Simulation summary

Task: estimate the r2SCAN result for barium ruthenate (P6<sub>3</sub>/mmc) (remark: the magnetic order is undecided).
Answer: maximum magnetic moment on an individual atom 1.12 μ_B, net magnetization 0.08 T, absolute DOS spin polarization at E<sub>F</sub> 7 % and energy of the lowest non-ferromagnetic order relative to the ferromagnetic state -5 meV per magnetic atom
In experiments on BaRuO3 (3C cubic perovskite, Pm-3m), the saturation moment per atom is 0.16 μB.

Q: What does r2SCAN give for KTl3Cr2V2Cl10F2 (P1)?
A: The maximum magnetic moment on an individual atom is 3.06 μ_B, the net magnetization is 0.00 T and the energy of the lowest non-ferromagnetic order relative to the ferromagnetic state is -9 meV per magnetic atom.

Task: estimate the r2SCAN result for AcFeO<sub>3</sub> (Pm-3m).
Answer: maximum magnetic moment on an individual atom 3.77 μ_B, net magnetization 0.00 T and energy of the lowest non-ferromagnetic order relative to the ferromagnetic state -323 meV per magnetic atom

Q: What does r2SCAN give for Au<sub>3</sub>Ti<sub>6</sub>N<sub>4</sub> (R3m) (remark: the magnetic order is undecided)?
A: The maximum magnetic moment on an individual atom is 0.38 μ_B, the net magnetization is 0.00 T, the absolute DOS spin polarization at E<sub>F</sub> is 0.00 % and the energy of the lowest non-ferromagnetic order relative to the ferromagnetic state is -3 meV per magnetic atom.

Task: estimate the r2SCAN result for Co3NiPt5 (I4mm).
Answer: maximum magnetic moment on an individual atom 2.23 μ_B, net magnetization 0.86 T, absolute DOS spin polarization at E<sub>F</sub> 63 % and energy of the lowest non-ferromagnetic order relative to the ferromagnetic state 8 meV per magnetic atom

Q: What does r2SCAN give for EuAg23MgRh7F48 (P1) (remark: the magnetic order is undecided)?
A: The maximum magnetic moment on an individual atom is 6.43 μ_B, the net magnetization is 0.07 T, the absolute DOS spin polarization at E<sub>F</sub> is 71 % and the energy of the lowest non-ferromagnetic order relative to the ferromagnetic state is 0.0 meV per magnetic atom.

Q: What does r2SCAN give for FeCo<sub>2</sub>Zn (Fm-3m)?
A: The maximum magnetic moment on an individual atom is 2.89 μ_B, the net magnetization is 1.42 T, the absolute DOS spin polarization at E<sub>F</sub> is 65 % and the energy of the lowest non-ferromagnetic order relative to the ferromagnetic state is 106 meV per magnetic atom.

Task: estimate the PBE0 result for Ba<sub>7</sub>LaTa<sub>15</sub>TcO<sub>48</sub> (P3) (remark: the magnetic order is undecided).
Answer: maximum magnetic moment on an individual atom 1.78 μ_B and net magnetization 0.03 T

Q: What does r2SCAN+rVV10 give for EuCu<sub>16</sub>Cd<sub>7</sub>Sn<sub>8</sub>Te<sub>24</sub>S<sub>8</sub> (Cm) (remark: the magnetic order is undecided)?
A: The maximum magnetic moment on an individual atom is 6.75 μ_B, the net magnetization is 0.05 T and the energy of the lowest non-ferromagnetic order relative to the ferromagnetic state is 0.0 meV per magnetic atom.

Q: What does r2SCAN give for Ca<sub>2</sub>NiCoN<sub>2</sub> (P4<sub>2</sub>/mnm)?
A: The maximum magnetic moment on an individual atom is 1.20 μ_B, the net magnetization is 0.13 T, the absolute DOS spin polarization at E<sub>F</sub> is 99 % and the energy of the lowest non-ferromagnetic order relative to the ferromagnetic state is 18 meV per magnetic atom.

Q: What does r2SCAN give for Li<sub>7</sub>Ag<sub>32</sub>AuF<sub>40</sub> (P4) (remark: the magnetic order is undecided)?
A: The maximum magnetic moment on an individual atom is 0.52 μ_B, the net magnetization is 0.01 T, the absolute DOS spin polarization at E<sub>F</sub> is 7 % and the energy of the lowest non-ferromagnetic order relative to the ferromagnetic state is 0.0 meV per magnetic atom.

Q: What does PBEsol give for ZnFe3Ga28N32 (P3m1) (remark: the magnetic order is undecided)?
A: The maximum magnetic moment on an individual atom is 3.27 μ_B, the net magnetization is 0.07 T, the absolute DOS spin polarization at E<sub>F</sub> is 26 % and the energy of the lowest non-ferromagnetic order relative to the ferromagnetic state is 0.0 meV per magnetic atom.

Q: What does r2SCAN give for La<sub>3</sub>GeC (Pnma) (remark: the magnetic order is undecided)?
A: The maximum magnetic moment on an individual atom is 0.05 μ_B, the net magnetization is 0.05 T and the absolute DOS spin polarization at E<sub>F</sub> is 16 %.

Task: estimate the r2SCAN result for BaSc<sub>4</sub>Zr<sub>2</sub>GeC<sub>4</sub> (P2<sub>1</sub>/m) (remark: the magnetic order is undecided).
Answer: maximum magnetic moment on an individual atom 0.05 μ_B, net magnetization 0.05 T and absolute DOS spin polarization at E<sub>F</sub> 27 %

Q: What does r2SCAN give for MgNi<sub>2</sub>VW<sub>2</sub>O<sub>12</sub> (P2/c)?
A: The maximum magnetic moment on an individual atom is 1.76 μ_B, the net magnetization is 0.00 T, the absolute DOS spin polarization at E<sub>F</sub> is 0.00 % and the energy of the lowest non-ferromagnetic order relative to the ferromagnetic state is -12 meV per magnetic atom.

Q: What does r2SCAN give for CsSc<sub>2</sub>PaS<sub>4</sub> (P-6m2) (remark: the magnetic order is undecided)?
A: The maximum magnetic moment on an individual atom is 1.03 μ_B, the net magnetization is 0.10 T, the absolute DOS spin polarization at E<sub>F</sub> is 36 % and the energy of the lowest non-ferromagnetic order relative to the ferromagnetic state is 0.2 meV per magnetic atom.